DFT results

When Zr2Co (I4/mcm) is measured, the volume is 18.62 Å³/atom (diffraction). When Zr2Co [I4/mmm] is calculated with N12, the V/N is 17.8 Å³/atom.